Calculated properties

formula, space group, case, method, remark, result, experiment
Al2TeSe, P4/mmm, -, TPSS, doubtful, density of states within about 0.2 eV of the Fermi level 0.472 states/eV per atom; mean Fermi velocity 7.999 10⁵ m/s, -
AgPdSi2, Cmcm, -, PBE, -, density of states within about 0.2 eV of the Fermi level 0.382 states/eV per atom, -
Ba2O6TaTi, Fm-3m, -, r2SCAN, -, density of states within about 0.2 eV of the Fermi level 0.229 states/eV per atom, -
Ge4NiRu, R-3m, (10-10)-plane biaxial strain: -1%, PBEsol, -, "density of states within about 0.2 eV of the Fermi level 0.476 states/eV per atom; energy relative to the unstrained cell 1.601 meV/atom; mean in-plane stress, positive in tension -1.357 GPa", -
Sn2Si3CGe4, R3m, -, PBE, doubtful, density of states within about 0.2 eV of the Fermi level 0.131 states/eV per atom, -
V2WMo, Fm-3m, -, vdW-DF, -, density of states within about 0.2 eV of the Fermi level 0.755 states/eV per atom; mean Fermi velocity 5.927 10⁵ m/s; shear modulus (Hill average) 62.58 GPa; Young's modulus (Hill average) 171.8 GPa; elastic constant C11 358.1 GPa; elastic constant C12 158.8 GPa, -
L12 MnNi3, Pm-3m, -, PBEsol, -, "density of states within about 0.2 eV of the Fermi level 1.132 states/eV per atom; spin polarisation near the Fermi level 10.50 %; largest spin moment on one atom 3.067 μB; Drude plasma energy (mean over directions) 5.253 eV; resistivity times mean free path, ρλ (mean over directions) 7.261 10⁻¹⁶ Ω m²", "ordered moment 3.5 μB (for Mn, roughly)"
Mo2Co2NiSi4, P3m1, "+3% biaxial strain in the (0001) plane, other dimensions held", LAK, "doubtful: the k-mesh, or the interpolation on it, may be too coarse", density of states within about 0.2 eV of the Fermi level 0.619 states/eV per atom, -